First-principles data

Crystal & Symmetry & System & expt. & Functional & Remark & Highest-frequency Γ mode without LO–TO splitting [cm⁻¹] \\
\hline
CoIn$_{3}$ & P6$_{3}$/mmc & - & - & SevenNet-0 (machine-learned potential) & without LO-TO splitting & 194 \\
CuAu-ordered GaP$_{0.5}$As$_{0.5}$ & - & -3% biaxial strain in the (001) plane & - & GFN1-xTB (tight binding) & without LO-TO splitting & 313 \\
Fe3Ag3Sb2 & P4mm & - & - & MACE-MPA-0 (machine-learned potential) & without LO-TO splitting & 199 \\
lanthanum scandate & R$\bar{3}$c & on the lattice of LaAlO3 & - & GGA-PBEsol & without LO-TO splitting & 921 \\
NbSe2 & - & sheet, +0.5% biaxial strain in its plane & - & GFN1-xTB (tight binding) & without LO-TO splitting & 262 \\
KS$_{2}$Y & R$\bar{3}$m & on the lattice of KBiS2 & - & GGA-PBE & without LO-TO splitting & 247 \\
ordered Zn$_{0.5}$Hg$_{0.5}$S$_{0.5}$Te$_{0.25}$Se$_{0.25}$ & Pm & - & - & PET-OMat-S (machine-learned potential) & without LO-TO splitting & 281 \\
cubic gallium(III) arsenide & - & -1.5% biaxial strain in the (001) plane & unstrained GaAs (F-43m): highest zone-centre phonon 269.1 cm⁻¹ (polycrystal, 295 K, micro-Raman) & SevenNet-0 (machine-learned potential) & without LO-TO splitting & 221 \\